First-principles data

Crystal, Symmetry, Theory, Volume per atom [Å3/atom], experiment
vanadium arsenide (V3As2), #83, DFT-PBE, 15, volume 14.78 Å³/atom (diffraction)
Bi3SbF12, #6, DFT-r2SCAN, 14, -
thallium copper zinc telluride (TlCuZn2Te4), #121, r2SCAN+rVV10, 29, -
zinc manganese sulfide (ZnMn4S5), #160, r2SCAN+rVV10, 21, -
strontium magnesium iridium oxide (Sr2MgIrO6), #225, DFT-r2SCAN, 12, -
tungsten molybdenum rhenium boride (W2MoReB4), #25, DFT-r2SCAN, 10, -
Be3O2F2, Cmc21, r2SCAN+rVV10, 8, -
potassium palladium arsenide (KPd3As2), #166, DFT-r2SCAN, 22, -
lithium iron fluoride (LiFe2F6), #1, r2SCAN+U, 12, LiFe2F6 (P42nm): volume 11.34 Å³/atom (diffraction)
cesium potassium antimonide (Cs2KSb3), #5, HSEsol, 45, -
manganese thorium nitride (MnThN3), #221, DFT-r2SCAN, 11, -
CrSbO3, #161, r2SCAN+rVV10, 12, -
lanthanum metaborate, #173, DFT-r2SCAN, 9, LaB3O6 (C2/c): volume 10.53 Å³/atom (diffraction)
olivine-type Fe2SiSe4, -, r2SCAN+rVV10, 21, -
InGaTe2, C2/m, r2SCANh, 34, -
iron hafnium oxide (Fe2HfO4), #88, DFT-r2SCAN, 11, -